First-principles data

r²SCAN predicts that the (1 1 0) surface of V$_{2}$Pt$_{3}$Zn in P4/mmm (t$_{film}$ = 7.7 Å) has a mean distance to the nearest neighbour of 2.615 Å, a distance between the film's outermost nuclei of 6.318 Å and a shortest distance between two atoms of 2.571 Å.
r²SCAN predicts that the (1 0 0) surface of ThSi2-type USi$_{2}$ (t$_{film}$ = 3.8 Å) has a mean distance to the nearest neighbour of 2.481 Å, a distance between the film's outermost nuclei of 2.201 Å and a shortest distance between two atoms of 2.293 Å.
r²SCAN gives Fe$_{3}$As in P6$_{3}$/mmc (remark: doubtful) a volume of 12.7 Å³ per atom.
HSEsol gives Fe6SiGe2 in P-62m a density of states within about 0.2 eV of the Fermi level of 0.307 states/eV per atom, a spin polarisation near the Fermi level of -12.82 % and a largest spin moment on one atom of 2.883 μB.
HSE predicts that the (1 1 0) surface of ScAgZn$_{2}$ in Fm$\bar{3}$m (t$_{film}$ = 9.0 Å) has a density of states within about 0.2 eV of the Fermi level of 0.279 states/eV per atom.
HSE gives a Ta$_\text{Sc}$ center (8-fold site) in Sc$_{4}$AgZnGa$_{2}$ in R$\bar{3}$m (sublattice concentration 1/16) a density of states within about 0.4 eV of the Fermi level of 0.464 states/eV per atom.
HSE predicts that the (1 1 0) surface of Ag$_{2}$Cu$_{3}$Al$_{8}$ in Cmmm (t$_{film}$ = 6.8 Å) has a computed band gap of 0.00 eV.
GGA-PBEsol predicts that a (110) thin film of SrLa$_{2}$ (thickness ~8 Å, Ba replacing the outermost Sr atoms) has a mean distance to the nearest neighbour of 3.532 Å, a height between the outermost atoms of 6.432 Å and a distance from a replaced site to the nearest atom of the rest of the film of 4.104 Å.
r²SCAN predicts that a Cu$_\text{W}$ center in WV$_{2}$O$_{6}$ in P4$_{2}$/mnm (sublattice concentration 1/4) has a density of states within about 0.4 eV of the Fermi level of 0.234 states/eV per atom, a spin polarisation near the Fermi level of 97.72 %, a net spin moment of the cell of 11 μB and a largest spin moment on one atom of 1.514 μB.
r²SCAN gives Bi substituting for Sn in MnSn2SbO8 in Cmmm (1 in 4) a lattice constant a of 6.612 Å, a lattice constant b of 6.770 Å, a lattice constant c of 6.393 Å, a mean distance from the doped site to its 6 nearest neighbours of 2.245 Å and a change in volume per atom of 3.900 %.
rVV10 gives a 2D form of W$_{2}$S$_{3}$Te in P2/m (number of layers: 1) (remark: doubtful) an electron affinity of 3.47 eV.
HSE predicts that a neutral Cu interstitial in Sc4ZrCu in P4/mmm (24-atom cell, from the pure elements) (remark: doubtful: it includes the strain energy of another functional's geometry) has a formation energy of 0.92 eV.
GGA-PBEsol gives a V$_\text{Rh}^{0}$ center (5-fold site) in Rh$_{4}$NiSi$_{2}$ in R$\bar{3}$m (28-atom simulation cell, with respect to the elemental phases) a formation energy of 0.59 eV.
GGA-PBEsol predicts that a V$_\text{Hf}^{0}$ center in HfZrAg in P4/nmm (24-site supercell) has a density of states within about 0.4 eV of the Fermi level of 0.899 states/eV per atom.
vdW-DF-cx gives a Sb$_\text{Ta}$ center in hexagonal TaB$_{2}$ (doped with 12.5% antimony) a density of states within about 0.4 eV of the Fermi level of 0.331 states/eV per atom.
MS-B86bl gives IrRuCo$_{2}$Ni$_{4}$Al$_{8}$ in Fmm2 (remark: doubtful) a largest spin moment on one atom of 0.807 μB.
r2SCAN+D3(BJ)-ATM gives the (11$\bar{2}$0) surface of SrTa$_{2}$O$_{6}$ in P$\bar{3}$1m (t$_{film}$ = 5.3 Å) a computed smallest direct gap of 4.920 eV. Experimentally, bulk SrTa2O6 (orthorhombic, Pnma) has a band gap of 4.4 eV.
rev-vdW-DF2 gives the (0 1 0) surface of CaRhBi in Pnma (t$_{film}$ = 4.7 Å) (remark: doubtful: it includes the strain energy of another functional's geometry) a surface energy of 0.66 J/m².
r²SCAN predicts that ZnO in I4/m has a volume of 14.1 Å³ per atom. Experiment gives ZnO (P63mc) a volume of 11.90 Å³/atom (298 K, diffraction).
r²SCAN gives Sc5Sb4Bi in Immm a density of states within about 0.4 eV of the Fermi level of 0.167 states/eV per atom.
r²SCAN predicts that a (11$\bar{2}$0) thin film of ScMoC$_{2}$ (around 8 Å in thickness, indices relative to the ordered structure's axes, outermost Sc exchanged for Y) has a density of states within about 0.2 eV of the Fermi level of 0.299 states/eV per atom, a spin polarisation near the Fermi level of 24.46 % and a largest spin moment on one atom of 0.513 μB.
TPSS predicts that Co$_{2}$ZrSi$_{2}$ in I4/mmm has a density of states within about 0.4 eV of the Fermi level of 0.554 states/eV per atom.
r²SCAN gives In$_{3}$Ga$_{3}$P$_{2}$As$_{4}$ in C222 a density of 5.146 g/cm³, a mean distance to the nearest neighbour of 2.477 Å, a lattice constant a of 5.798 Å, a lattice constant b of 17.40 Å, a lattice constant c of 5.854 Å and a mean distance from As to its 4 nearest neighbours of 2.540 Å.
r²SCAN gives the (1 0 0) surface of In$_{4}$AlP$_{4}$Sb in I$\bar{4}$m2 (t$_{film}$ = 8.4 Å) an electron affinity of 3.94 eV.